revPBE run on ordered Ga₀.₅Al₀.₅P₀.₅Sb₀.₅ (112̄0) (space group R3m), t_film = 4.1 Å finished: ionization potential (IP) = 5.32 eV
PBE+D3(BJ) run on BiSbTe₃ (space group R3m), nanosheet, 3 layers thick finished: mean NN distance = 3.053 Å, vertical distance between the top and bottom atoms = 27.62 Å, average interlayer distance d = 10.08 Å
r2SCAN run on SnSi₂Ge₃ (space group P3m1), neutral Sn_Si (site 1 of 2), 24-atom simulation cell finished: average nearest-neighbor outward relaxation at the defect site = 0.152 Å, displacement d_max of the most displaced host atom = 0.217 Å
LDA run on SnBiSbTe₄ (space group R3m), neutral Teᵢ, pure-element reservoirs, 28-atom supercell (remark: doubtful: it includes the strain energy of another functional's geometry) finished: defect formation energy = 1.69 eV
PBEsol run on hcp nickel (0001), t_film = 22.1 Å finished: work function Φ = 5.22 eV; vs observed: Ni (fcc, Fm-3m): work function = 5 eV (photoelectric)
PET-MAD-S 1.6+D3(BJ) (machine-learned potential) run on RbLaF4 (space group R-3m) finished: volume = 18.7 A^3/atom; vs observed: RbLaF4 (Pnma): volume = 16.84 Å³/atom (295 K, diffraction)
optB88-vdW run on Nb2W2SSe7 (space group Pm), As substituting for Se (site 7 of 7), 1 in 14 (remark: doubtful: it includes the strain energy of another functional's geometry) finished: substitutional energy = 1.67 eV
PBE run on spinel cadmium indate, neutral V_O, pure-element reservoirs, 28-atom supercell finished: defect formation energy = 3.48 eV